Simulation summary

| Crystal | Space group | Case | measured | Functional | Remark | Result |
|---|---|---|---|---|---|---|
| (110)-oriented Rb3TaSe2Po2 surface | Fmm2, orthorhombic | thickness t = 12.7 Å | - | r2SCAN | - | conduction band minimum below the vacuum level 3.12 eV |
| La5YAs6 | C2/m | neutral Y interstitial, 36-atom cell | - | MS1 | - | DOS near E_F (about ±0.4 eV) 0.234 states/eV per atom |
| (110)-oriented CoCr2Te4 surface | C2/m, monoclinic | thickness t = 11.2 Å | - | HSE12 | doubtful: it includes the strain energy of another functional's geometry | E_surf 0.62 J/m^2 |
| RhAu2Bi4 | C2/m, monoclinic | neutral Bi_Rh center, 28-atom host supercell, chemical potentials taken from the elemental phases | - | optB88-vdW | doubtful: it includes the strain energy of another functional's geometry | defect formation energy 2.22 eV |
| Pd3Cu7 | C2/m, monoclinic | - | - | MACE-MPA-0 (machine-learned potential) | - | incompressibility 142 GPa |
| Cd9AlZn14O24 | P31m, trigonal | - | - | r2SCAN | - | unit cell dimension a 5.776 angstrom; c-axis lattice parameter 22.06 angstrom |
| (010)-oriented CoTiRhSe4 surface | Cm, monoclinic | thickness t = 8.7 Å | - | PBEsol | - | magnetic moment 0.06 μB per atom |
| Heusler FeCo2Ga | - | - | band gap = 0 eV (metallic, no gap) | rev-vdW-DF2 | - | computed E_g 0.00 eV |
| SrPtO3 | R-3, rhombohedral | - | - | PBEsol | - | lowest zone-centre optic mode frequency (negative when imaginary) 132.6 1/cm |
| Hg5O4Cl2 | Ibam, orthorhombic | neutral V_Hg center (site 3 of 3), 44-atom supercell | - | PBE0-1/3 | - | computed HOMO-LUMO gap 2.105 eV; cell spin magnetic moment 2 μB; highest spin moment of any atom 0.803 μB |
| Au2Ag7 | P-62m | (10-10) surface, 6.9 Å film | - | r2SCAN | doubtful | vacuum work function 4.66 eV |
| Mo3N2 | R-3m | (10-11) surface, 7.3 Å film | - | mBEEF | doubtful: it includes the strain energy of another functional's geometry | E_surf 2.48 J/m^2 |
| Mg5Sc3 | I4/mmm, tetragonal | neutral V_Mg center (next to 8 Mg), 32-atom supercell | - | r2SCAN | - | DOS near E_F (about ±0.4 eV) 0.862 states/eV per atom |
| Hf2MoPd | P4/mmm | - | - | vdW-DF-cx | doubtful: it includes the strain energy of another functional's geometry | ΔE_f -0.46 eV per atom |
| (110)-oriented CaMgY2 surface | P4/mmm, tetragonal | thickness t = 10.6 Å | - | HSE12s | doubtful: it includes the strain energy of another functional's geometry | E_surf 0.83 J/m^2 |
| Ni4Pt4Cu | I4/mmm | - | - | r2SCAN | doubtful | DOS near E_F (about ±0.4 eV) 1.046 states/eV per atom |
| Pd6NiCu | P4/mmm, tetragonal | - | - | r²SCAN+rVV10 | - | DOS near E_F (about ±0.4 eV) 1.092 states/eV per atom; spin polarisation of the electronic states near the Fermi level -37.12 %; highest spin moment of any atom 1.085 μB |
| (10-10)-oriented MoCr2 surface | P63/mmc, hexagonal | thickness t = 4.1 Å | - | r2SCAN | - | E_surf 3.25 J/m^2 |
| RbLiSnCl6 | P312, trigonal | - | - | SevenNet-0 (machine-learned potential) | - | elastic constant C44 6.07 GPa; VRH Poisson's ratio 0.309; longitudinal sound speed in the polycrystalline material 2.974 km/s; polycrystalline shear wave velocity 1.564 km/s; Debye temperature from elastic constants 165.5 K |
| ordered Sn0.5Ge0.5As2Te4 | C2/m, monoclinic | - | - | HSE06 | - | computed E_g 0.40 eV |
| AlB2-type TiB2 | - | Al_Ti center, 1-in-8 replacement | - | r²SCAN+SOC | - | DOS near E_F (about ±0.4 eV) 0.128 states/eV per atom |
| Ta2WMn | Pmma, orthorhombic | - | - | MACE-MPA-0 (machine-learned potential) | - | VRH shear modulus G 112.7 GPa; Young's modulus E in the Hill approximation 299.5 GPa; VRH Poisson's ratio 0.329; longitudinal sound speed in the polycrystalline material 5.303 km/s; polycrystalline shear wave velocity 2.679 km/s; Debye temperature from elastic constants 355.8 K |
| orthorhombic AgCNS | - | Fe_Ag center, 1-in-8 replacement | - | r2SCAN | - | cell spin magnetic moment 3 μB; highest spin moment of any atom 2.554 μB |
| IrBiO4 (iridium bismuth oxide) | P-1 | neutral iridium-on-bismuth antisite, cell size N_atoms = 36 | - | optPBE-vdW | - | DOS near E_F (about ±0.4 eV) 0.538 states/eV per atom |